- Ga2PSb, (11-20) film, about 8 Å thick, with Bi for the outermost Sb: PBEsol ionization energy 4.60 eV
- HgS4Zn3 in Cm, No. 8, (010) surface, 3.9 Å film: LAK ionization energy 6.44 eV
- monoclinic HfO2, (010) surface, 10.3 Å film: PBE ionization energy 3.60 eV
- zinc-blende InP in F-43m, (110) surface, 12.5 Å film: LDA ionization energy 5.22 eV [measured: ionisation energy 5.69 eV ((110) face, photoelectric threshold)]
- beta-GaSe in P63/mmc, No. 194, nanosheet, 4 layers: PBEsol+D3 ionization energy 5.13 eV [measured: GaSe (phase not stated): ionisation energy 5.4 eV]
- Br2Cl4Cs2Ti in Imm2, No. 44, (110) surface, 18.0 Å film: HSE06 ionization energy 6.90 eV
- Al5GaN6 in P31m, (10-10) surface, 14.1 Å film: HSE06@PBE ionization energy 6.77 eV
- β-O7Si2Y2, (110) surface, 10.7 Å film: PBEsol ionization energy 6.35 eV
- HfS4Sn in Imma, No. 74, (110) surface, 7.8 Å film: HSE06@PBE ionization energy 6.83 eV
- Li2NbO6Ta in R-3, No. 148, (11-20) surface, 5.2 Å film: r²SCAN ionization energy 7.19 eV
- α-OSn, nanosheet, 4 layers: LDA ionization energy 4.53 eV [measured: OSn (P4/nmm): ionisation energy 4.65 eV (film, p-type, measured in air, photoelectron spectroscopy in air)]
- KSbO3 in R-3, (11-20) surface, 8.2 Å film: PBE+D3(BJ) ionization energy 6.05 eV
- Al2AsSb in P3m1, No. 156, (11-20) surface, 4.2 Å film: PBEsol ionization energy 5.48 eV
- GeO3Pb in C2/m, No. 12, (001) surface, 6.7 Å film: PBEsol ionization energy 5.83 eV
- Al2Ga2InSb5 in Imm2, No. 44, (100) surface, 4.5 Å film: PBE ionization energy 4.95 eV
- chalcopyrite CuInSe2, (110) surface, 4.1 Å film: PBEsol ionization energy 5.32 eV [measured: CuInSe2 (I-42d): ionisation energy 5.65 eV (single crystal, (011) face, photoelectron spectroscopy)]
- beta-GaLiO2, (100) surface, 8.1 Å film: HSE06 ionization energy 6.83 eV
- HfSSe in P3m1, No. 156, nanosheet, 4 layers: PBE (remark: doubtful) ionization energy 5.83 eV
- Ge3Si2Sn in Imm2, No. 44, (010) surface, 6.1 Å film, hydrogen-capped: HSE06@PBE ionization energy 4.63 eV
- HfSe2, nanosheet: PBEsol ionization energy 5.45 eV
- In2AlAs3 in I-4m2, (100) surface, 8.4 Å film: optB88-vdW ionization energy 5.08 eV
- HfO4Sn in I41md, No. 109, (110) surface, 4.8 Å film: LDA ionization energy 8.07 eV
- BaO4Sr in Pmn21, No. 31, (100) surface, 7.6 Å film: HSE06@PBE ionization energy 4.71 eV
- 4H-CdI2 in P63mc, sheet, 3 layers: r²SCAN+D3(BJ) ionization energy 6.61 eV
- SSeSn2 in Amm2, No. 38, nanosheet, 4 layers: PBEsol (remark: doubtful) ionization energy 4.39 eV
- ClCsITl in P4mm, No. 99, (110) surface, 13.7 Å film: HSE06@PBE ionization energy 5.28 eV
- GeO4Si in Pmn21, No. 31, (100) surface, 8.3 Å film: HSE06@PBE ionization energy 8.30 eV
- GaInS2 in Pmn21, No. 31, (100) surface, 5.7 Å film: LAK ionization energy 5.92 eV
- CdCl2-type CdBr2 in R-3m, sheet, 2 layers: r²SCAN+D4 ionization energy 7.59 eV
- hexagonal diamond Sn in P63/mmc, No. 194, (10-10) surface, 12.0 Å film, hydrogen-capped: r²SCAN ionization energy 4.57 eV
- CdCl6Ge, nanosheet: PBE ionization energy 7.67 eV
- PtS2Se2Sn in Pm, No. 6, nanosheet, 3 layers: LDA (remark: doubtful) ionization energy 6.14 eV